Compound & Symmetry & Case & expt. & Method & Remark & Result \\
\hline
monoclinic SrBiO3 & P2_1/c & - & - & DFT-r2SCAN & - & r2SCAN electronic dielectric constant 6.43 \\
rhombohedral BiSb3Te6 & R3m & chromium incorporated on the antimony sublattice & - & the study of a defect in HSE06 (with r2SCAN+rVV10's lattice and size correction) & - & defect acceptor ionization energy E_A − E_V calculated with HSE06 0.30 eV; HSE06 trap depth of the deepest defect level, relative to the nearest band edge 0.24 eV \\
orthorhombic Sr2ScGaO5 & Ima2 & - & - & DFT-HSE06 & - & calculated E_g (direct) 4.51 eV \\
Ag3AsS4 & Pmn21 & - & - & DD-r2SCANH with spin-orbit coupling & - & calculated E_g 1.7 eV \\
cubic ordered Sn0.5Ge0.5 & F-43m & (100) surface plane & - & RPBE & relaxed again to a volume 9% larger than its try's & adsorption energy of atomic hydrogen at the GGA-RPBE level -0.19 eV; OH adsorption energy (RPBE) -0.23 eV; ΔE_H* − ΔE_OH* from RPBE 0.04 eV \\
monoclinic sodium cyanamide & C2/m & - & - & DFT-r2SCAN & - & shear modulus G 24 GPa; Young's modulus (Y) 62 GPa \\
tetragonal Al16C8TeS7 & I-4 & - & - & DD-RSH-CAM with spin-orbit coupling & - & calculated E_g 2.2 eV \\
tetragonal BaPdTl3 & I4mm & (112) surface plane & - & DFT-r2SCAN & - & energy of hydrogen adsorption with the regularized-restored SCAN (r²SCAN) functional -0.08 eV \\
orthorhombic MnPt6Zn5 & Cmmm & (021) surface plane & - & DFT-r2SCAN & - & workfunction 4.8 eV \\
triclinic Ag8Hg16In7RhSe32 & P1 & - & - & r2SCAN+rVV10 & - & E_f -0.3 eV per atom \\
MoSeS & P-3m1 & - & - & r2SCAN+D4 & - & atomic volume 20 Å^3/atom \\
tetragonal barium molybdate & - & - & volume = 16.67 Å³/atom (298 K, diffraction) & first-order quasi-harmonic phonons in HSE06 (with r2SCAN's k-mesh correction) & - & mean atomic volume at room temperature from the HSE06 hybrid functional with lattice vibrations included 17.12 Å^3/atom; HSE06 share of the thermal expansion from γ > 0 modes offset by γ < 0 modes at room temperature 0.00 % \\